Computed values

Experiment gives ZnAl2Se4 (I-4) a band gap of 3.52 eV (at 13 K, by optical spectroscopy, on a single crystal). DD-RSH-CAM with spin-orbit coupling gives spinel ZnAl2Se4 a calculated E_g of 2.6 eV. r2SCAN gives Co7NiSi16 (Fm-3m) a calculated E_g of 0.0 eV. r2SCAN predicts that ThScAu2InSn (P-4m2) has a calculated E_g of 0.3 eV. r2SCAN predicts that Sr3RuSb3 (P-6m2) has a calculated E_g of 0.0 eV. Experiment gives Cu2O(SeO3) (P213) a band gap of 2.5 eV (cubic chiral, single crystal, 15 K, spectroscopic ellipsometry). r2SCAN+rVV10 predicts that cubic Cu2O(SeO3) has a calculated E_g of 1.3 eV. HSE06 predicts that Mg2Al4ZrSiN8 (P1) has a calculated E_g of 4.5 eV. r2SCAN+U predicts that Fe3AsO6 (R3) has a calculated E_g of 2.1 eV. HSE06 predicts that Cr2ZrGeTe6 (Fdd2) has a calculated E_g of 0.5 eV. r2SCAN predicts that Ag2IrGa (Amm2) has a calculated E_g of 0.0 eV. r2SCAN predicts that NiPd2Cu (I4/mmm) has a calculated E_g of 0.0 eV. r2SCAN+rVV10 predicts that BiScSe3 (P2_1/m) has a calculated E_g of 1.4 eV. r2SCAN+U predicts that Li8Mn3Sn4O15 (C2/m) has a calculated E_g of 1.9 eV. r2SCAN gives MgRu2O5 (C2/c) a calculated E_g of 0.0 eV. r2SCAN predicts that LaCoC (P4/mmm) has a calculated E_g of 0.0 eV. HSE06 gives Cd3MnFe4Ga4S16 (P-42m) a calculated E_g of 1.7 eV. r2SCAN gives MnPtSi (P-62m) a calculated E_g of 0.0 eV.